[r2SCAN] Ru2SbAs3 [Pm], 121Sb Mössbauer parameters: isomer shift (IS) at the Sb site relative to InSb = -0.01 mm/s, signed quadrupole coupling constant (QCC) of Sb = 12.07 mm/s, Sb-site Vzz = -27.5 ×10²¹ V/m², asymmetry parameter of the electric field gradient at Sb = 0.76
[r2SCAN shifted to the HSE06 gap+SOC] WSe2 [P-6m2]: refractive index for 589 nm light polarised normal to the c axis = 4.43, refractive index for 589 nm light polarised parallel to the c-axis = 3.20 [experiment: WSe2 (P63/mmc): refractive index 3.99 (at 1550 nm, in the basal plane, spectroscopic ellipsometry), refractive index 4.5 (at 589 nm, only one index listed)]
[r2SCAN+SOC] Ba3La4O9 [R3]: band gap Eg including spin-orbit coupling (r2SCAN) = 3.28 eV
[r2SCAN] Sc6CoAg2 [Amm2]: unscreened plasma frequency = 1.82 eV, rms electron group velocity at EF = 1.70 ×10⁵ m/s, product of electrical resistivity ρ and carrier mean free path λ = 28.4 ×10⁻¹⁶ Ω m², smallest principal plasma frequency = 1.61 eV, Drude plasma energy (maximum over directions) = 1.99 eV, best-axis ρλ = 24.6 ×10⁻¹⁶ Ω m²
[r2SCAN] Rb3TlBe2F8 [P-3m1]: electron DOS mass mde = 4.6 mₑ, effective density of states for electrons at T = 300 K = 2.5e+20 cm^-3, CB1–CB2 separation = 0.49 eV, effective hole mass = 16 mₑ, hole DOS effective mass = 15 mₑ, valence-band effective DOS at 300 K = 1.4e+21 cm^-3
[r2SCAN+rVV10] RbKGeSeS2 [C2/m]: rubidium 4p occupation number per atom = 6.0, occupied Rb 4p band centre relative to the VBM = -10.03 eV, potassium 3p occupation number per atom = 6.0, occupied K 3p band centre relative to the VBM = -12.92 eV, germanium 4s occupation number per atom = 1.2, occupied Ge 4s band centre relative to the VBM = -9.52 eV
[r2SCAN] La2MgNi9 [R3m]: PDOS(EF) of lanthanum 5d orbitals per eV per atom of La = 0.43, PDOS(EF) of lanthanum 4f orbitals per eV per atom of La = 0.060, PDOS(EF) of nickel 3d orbitals per eV per atom of Ni = 0.69
[r2SCAN] Ca2ZnGa [P4/mmm]: Im ε_inter at ħω = 3 eV = 7.5, Im ε_inter at ħω = 5 eV = 5.1
[r2SCAN+rVV10] Mg3AsP [P21/m]: ΔHf = -0.70 eV per atom
[r2SCAN] CaNbAl11 [C2/m]: modulus of rigidity (G) = 54.0 GPa, Young's modulus (Y) = 134 GPa, Poisson ratio = 0.24, D_calc = 3.10 g/cm3, inverse volume compressibility = 86.6 GPa, elastic anisotropy index Aᵁ = 0.16
[r2SCAN] YScMg2 [P4/mmm]: ΔHf = -0.07 eV per atom
[r2SCAN+U] LiCoRuF6 [P-31c]: mean Bader effective charge QB of Li = 0.92 e, mean Bader effective charge QB of Co = 1.56 e, mean Bader effective charge QB of Ru = 1.84 e, mean Bader effective charge QB of F = -0.72 e
[HSE06] Rb2AgRhBr6 [P-3m1]: calculated direct band gap = 2.28 eV, calculated SOC-corrected band gap = 2.19 eV
[r2SCAN+U shifted to the HSE06 gap] TlBi2NiO6 [R3]: calculated absorption edge offset above Eg = 0.35 eV, photon energy hν at the 10 per micron onset of direct absorption = 1.23 eV, linear absorption coefficient (direct transitions, 589 nm) = 6.9 per μm, η_max of an ideal 0.5 μm thick solar cell (direct transitions only) = 18.8 %
[r2SCAN+rVV10] Li2Hf(BO3)2 [P-3]: distance to the convex hull = 98 meV per atom, cohesion energy = 6.45 eV per atom, D_calc = 4.44 g/cm3, SOC-corrected formation energy = -2.849 eV per atom
[r2SCAN+rVV10] Ba2SrYS4 [P2/m]: product of resistivity and electron mean free path along the least favourable axis = 35.4 ×10⁻¹⁶ Ω m²